Calculated properties

formula, space group, system, expt., method, remark, calculated band gap [eV]
Cu₂ZnSnS₄ (CZTS), No. 121, -, -, ωB97X, -, 6.0
N3 Sc2 Zr2, No. 12, "(001) face, 5.4 Å film", -, HSE06 hybrid DFT, -, 0.0
Pb2 S1 Se1, No. 141, "(001) face, 9.0 Å film", "bulk PbS0.5Se0.5 (alloy, Fm-3m): band gap = 0.33 eV (300 K)", HSEsol, -, 1.1
Fe1 Ga1 Pt3, No. 15, "(001) face, 6.6 Å film", -, DFT (PBEsol), -, 0.0
Mo2 Ta3 W4, No. 164, -, -, WC, -, 0.0
trigonal Na₃InCl₆, -, "(0001) face, 6.2 Å film", -, DFT-LDA, -, 3.8
CaMg2Rh, Pnma, "(010) surface, 3.9 Å film", -, HISS, -, 0.0
Cd2 Ge2 Sr1, No. 139, "(100) face, 6.7 Å film", -, HISS, -, 0.0
CsNa2Ag3P2, C2/m, -, -, DFT-LDA, -, 0.6
C4 Nb3 Ta1, No. 221, -, -, DFT (PBEsol), -, 0.0
As1 Te2, No. 164, "(0001) face, 10.9 Å film", -, r2SCAN meta-GGA, -, 0.0
Au1 Cu1 Pd6 Sn4, No. 164, "(101̄0) face, 7.8 Å film", -, HSE06 hybrid DFT, -, 0.0
RbAuCdS2, Pcca, "(001) surface, 3.5 Å film", bulk RbAuCdS2 (orthorhombic): band gap = 2.81 eV, DFT (PBEsol), -, 1.6
MoCo3Al2, P4/mmm, "(101) surface, 7.9 Å film", -, DFT-LDA, -, 0.0
Ge1 Ru5 Ti4, No. 123, "(101) face, 6.0 Å film", -, HSE06 hybrid DFT, -, 0.0
Bi2 Ra2 Zn1, No. 72, -, -, HSE06 hybrid DFT, -, 0.8
Nb2 S10 Sn3, No. 12, "two-dimensional structure, 2 layers", -, HISS, "doubtful: differences from other cells or methods may come from unequal k-meshes, smearings or other settings", 0.5
Sc2 Sn1 Zn2, No. 127, -, -, v2-sregTM, -, 0.0
ScBiSe3, P21/m, "(010) surface, 7.9 Å film", -, WC, -, 1.4
Ni1 Pt1, No. 156, -, "Pt0.5Ni0.5 (alloy, disordered fcc, Fm-3m): band gap = 0 eV (a metal, no gap)", MGGAC, -, 0.0
Ba1 Bi2 In3, No. 12, "(001) face, 7.9 Å film", -, HSE06 hybrid DFT, -, 0.0
Cu7Zn2Ga2, Imm2, "(010) surface, 16.2 Å film", -, HSE06 hybrid DFT, -, 0.0
Mg1 P2 Zn2, No. 164, "(112̄0) face, 5.9 Å film", -, TASK, -, 1.6
Mg5 Zn1, No. 155, -, -, HSE06 hybrid DFT, -, 0.0